First-principles data

DFT (PBEsol) predicts that Cd2Al (space group Immm) (on the lattice of Ag2Al) (remark: doubtful: a control may not isolate what it is meant to, or may not be quite as described) has a density of states N(E) averaged over approximately EF ± 0.4 eV of 0.394 states/eV per atom. r2SCAN meta-GGA predicts that C14H20MnN2S10 (space group P-1) has a hole effective mass mh* harmonically averaged over directions of 1.625 mₑ and a maximum atom-resolved spin moment of 4.435 Bohr magnetons. r2SCAN meta-GGA gives Co3Pt5 (space group P4/mmm) a heat of formation of -0.2 eV atom⁻¹. PET-OMat-S (machine-learned potential) predicts that Mg4Ag2Au4InPb (space group P2/m) has a heat of formation of -0.4 eV atom⁻¹. evGW@r²SCAN predicts that C11H17NS3 (space group P1) has a calculated minimum direct band gap of 6.612 eV. r2SCAN meta-GGA gives VMnFeIn (space group F-43m) (on the lattice of VMnFeAl) (remark: doubtful) a net spin moment of 1.0 μB/atom. HISS predicts that CsUF6 (cesium hexafluorouranate(V)) (space group R-3) has a single-crystal elastic constant C44 of 2.99 GPa, a maximum atom-resolved spin moment of 0.855 Bohr magnetons, a νH of 0.231, a longitudinal sound speed in the polycrystalline material of 1.755 km s⁻¹, a speed of sound (shear waves, polycrystal) of 1.039 km s⁻¹ and a Debye temperature from elastic constants of 124.5 K. r2SCAN meta-GGA predicts that Ga5SiTe4 (space group I4/m) has a density of states N(E) averaged over approximately EF ± 0.2 eV of 0.260 states/eV per atom. r2SCAN meta-GGA predicts that PbGe3O8 (space group C2/m) has a CBM effective mass of 0.19 mₑ. r2SCAN meta-GGA predicts that Pd4ZnO8 (space group R-3m) has an atomic volume of 12 Å³ per atom. MACE-MPA-0 (machine-learned potential) predicts that Au4Cu3Zn (space group I4/mmm) has a GH of 27.25 GPa, a Young's modulus (Voigt–Reuss–Hill average) of 76.27 GPa, a single-crystal elastic constant C11 of 168.8 GPa, a single-crystal elastic constant C12 of 87.20 GPa, a single-crystal elastic constant C13 of 122.3 GPa and a single-crystal elastic constant C33 of 135.3 GPa. HSE06 hybrid DFT gives SrAl2P2 (space group P6_3/mmc) a heat of formation of -0.8 eV atom⁻¹. HISS+SOC gives Ag4Cu5Al3 (space group P3m1) a density of states N(E) averaged over approximately EF ± 0.4 eV of 0.208 states/eV per atom. PET-OMat-S (machine-learned potential) predicts that TiTaV2C4 (space group C2/m) has a bulk modulus of 278 GPa. r2SCAN meta-GGA predicts that Y3RuSn3Ge2 (space group P-62m) (+1.5% uniaxial strain along [1-100]) has a calculated band-gap energy of 0.0 eV. DFT (PBEsol) predicts that Cd2SnS3 (space group P-3m1) has a heat of formation of -0.5 eV atom⁻¹. r²SCAN+D3(BJ) gives fluorite-type SiO2 (space group Fm-3m) a calculated minimum direct band gap of 2.683 eV. Measurements on SiO2 (P42/mnm) find an optical gap of 8.75 eV (single crystal, 290 K, optical absorption threshold). DFT (PBEsol) gives Pt6GeSi2 (space group Cmmm) a calculated band-gap energy of 0.0 eV. r2SCAN meta-GGA gives TiO2(B) (space group C2/m) (-1% uniaxial strain along [100]) an a-axis length of 12.09 Å, a b lattice parameter of 3.757 Å, a length of lattice vector c of 6.571 Å, a density ρ of 3.712 g/cm^3, a mean nearest-neighbor separation of 1.856 Å and a minimum first-shell distance around O of 1.770 Å. Measurements on TiO2 (C2/m) find a = 12.197, b = 3.754, c = 6.535 Å (on the paper's own axes). Measurements on unstrained TiO2 (TiO2(B), monoclinic, C2/m) find a density of 3.73 g/cm³. r2SCAN meta-GGA predicts that Al7PSb6 (space group I-4m2) (+0.5% uniaxial strain along [100]) has an atomic volume of 28 Å³ per atom. r²SCAN+rVV10 gives La2Ir3NiP4 (space group P-4m2) a density of states N(E) averaged over approximately EF ± 0.2 eV of 0.558 states/eV per atom. DFT (PBEsol) gives In4AlAs5 (space group Cm) an atomic volume of 27 Å³ per atom. DFT (PBEsol) gives chalcopyrite cadmium silicon arsenide an atomic volume of 24 Å³ per atom. r2SCAN meta-GGA predicts that AgCdGaTe3 (space group Cm) (Cm order with 57% unlike pairs) has a heat of formation of -0.4 eV atom⁻¹.